[HSE06@PBE] Ta2O5 (Cmmm), uniaxially strained by -3% along [100]: calculated lowest direct bandgap = 4.647 eV; vs lab value: unstrained Ta2O5 (Amm2): band gap 4.0 eV (powder, diffuse reflectance)
[LDA] GeSi5 (I-4m2), at a pressure of 1 GPa: calculated lowest direct bandgap = 0.539 eV
[LDA] Sn3ZnO4 (Cm): calculated lowest direct bandgap = 1.200 eV
[GW (G0W0@PBE)] YScGaN3 (P3m1): calculated lowest direct bandgap = 2.590 eV